formula & space group & system & method & remark & result & experiment \\
\hline
orthorhombic ordered CuTe$_{0.25}$Se$_{0.75}$ & #31 & - & r2SCAN+rVV10 & - & density 6.16 g/cm³; energy above competing phases 38 meV/atom; cohesive energy 3.52 eV/atom; states at Fermi level 0.68 per eV per atom & - \\
orthorhombic BaPbGeO$_4$ & #19 & - & DFT (r2SCAN) & - & bulk modulus 53 GPa & - \\
ThB4 & P4/mbm & (211) surface & DFT (r2SCAN) & - & work function 3.8 eV & - \\
cubic YCu & #221 & - & r2SCAN+rVV10 & - & density 6.18 g/cm³; energy above competing phases 17 meV/atom; cohesive energy 4.45 eV/atom; states at Fermi level 0.53 per eV per atom & - \\
orthorhombic TiNb$_4$Mo$_3$ & #47 & (001) surface plane & the study of adsorption in HSE06 (starting from r2SCAN's structures) & - & adsorption energy of CO by HSE06 -3.432 eV & - \\
monoclinic Sn$_{16}$Sb(BF$_4$)$_7$F$_{28}$ & #8 & (001) surface plane & r2SCAN+rVV10 & perhaps lowered by a distortion & surface energy 0.2 J/m2 & - \\
monoclinic LiLuW$_2$O$_8$ & #13 & - & DD-r2SCANH with spin-orbit coupling & - & calculated band gap 6.1 eV & - \\
monoclinic MnGeI$_4$ & #12 & - & r2SCAN+rVV10 & - & barrier to sliding 1.12 meV/Å²; barrier to sliding, at the harder gap if there are two 1.12 meV/Å² & - \\
TlCuSe2 & I-42d & - & DFT (r2SCAN) & - & volume 26 Å³/atom & volume 24.81 Å³/atom (diffraction) \\
hexagonal Ca$_2$OsAl$_3$ & #194 & (10-10) surface plane & DFT (r2SCAN) & - & surface energy 1.0 J/m2 & - \\
triclinic WFe$_{15}$P$_{64}$ & #1 & - & DFT (r2SCAN) & - & shear modulus 124 GPa; Young's modulus 289 GPa & - \\
orthorhombic LaNi$_4$Pt & #65 & (221) surface plane & DFT (r2SCAN) & - & work function 3.7 eV & - \\
tetragonal SrNi$_4$Sn$_2$ & #140 & - & DFT-LDA & - & formation energy -0.4 eV/atom & - \\
trigonal Pr$_2$LuBi$_3$ & #164 & - & r2SCAN+rVV10 & - & volume 33 Å³/atom & - \\
tetragonal CsAu$_2$Bi$_2$ & #139 & - & r2SCAN+rVV10 & - & density 10.25 g/cm³; energy above competing phases 73 meV/atom; cohesive energy 2.85 eV/atom; states at Fermi level 0.41 per eV per atom & - \\
rhombohedral Cr$_2$Ta$_2$O$_{11}$ & #166 & - & r2SCAN+U+rVV10, harmonic & - & lowest optical phonon at Γ (negative if imaginary) by r2SCAN+U -29 cm⁻¹; highest phonon at Γ without the LO shift by r2SCAN+U 1091 cm⁻¹; lowest phonon among the waves that double the cell (negative if imaginary) by r2SCAN+U -55 cm⁻¹; most imaginary phonon (negative, or 0 if there is none) by r2SCAN+U -55 cm⁻¹; top of the phonon spectrum by r2SCAN+U 1102 cm⁻¹ & - \\
orthorhombic ZrRhP & #62 & - & DFT (r2SCAN) & - & volume 15 Å³/atom & - \\
paralstonite Ba$_{0.5}$Ca$_{0.5}$CO$_3$ & - & - & DFT (r2SCAN) & - & formation energy -2.4 eV/atom & - \\
monoclinic Sr$_5$Ga$_6$O$_{14}$ & #14 & point defect $\mathrm{Sn_{Ga}}$ & the study of a defect (r2SCAN, against HSE06's band edges, with one trapped carrier's self-interaction removed) & - & defect's formation energy in mid-gap, under the growth that favours it 0.22 eV & - \\
CoIr3 & Pm-3m & (110) surface & DFT (r2SCAN) & - & surface energy 2.7 J/m2 & - \\
cubic Sb$_5$Se$_8$ & #216 & - & r2SCAN+rVV10 & - & formation energy -0.2 eV/atom & - \\
tetragonal Sr$_2$BiH & #129 & - & the study of doping limits (r2SCAN+rVV10, against HSE06's band edges) & - & n-type doping limit below the conduction-band bottom -0.21 eV; p-type doping limit above the valence-band top 0.15 eV; higher doping limit 0.15 eV & - \\
monoclinic Ba$_2$Ni$_5$Ge$_4$ & #12 & - & DFT (r2SCAN) & - & bulk modulus 69 GPa & - \\
tetragonal CoRh$_{18}$Zn$_{10}$B$_8$ & #127 & - & DFT (r2SCAN) & - & volume 12 Å³/atom & - \\